{"formula": "Sr2CoO3Cl", "sg": "P4/nmm", "case": "no spin", "xc": "r2SCAN", "cell parameter a [Å]": 3.822, "cell parameter along the c axis [Å]": 14.47, "D_calc [g cm⁻³]": 4.992, "average nearest-neighbor distance [Å]": 2.209, "observed": "Sr2CoO3Cl (P4/nmm): a = 3.903, c = 14.309 Å (diffraction)"}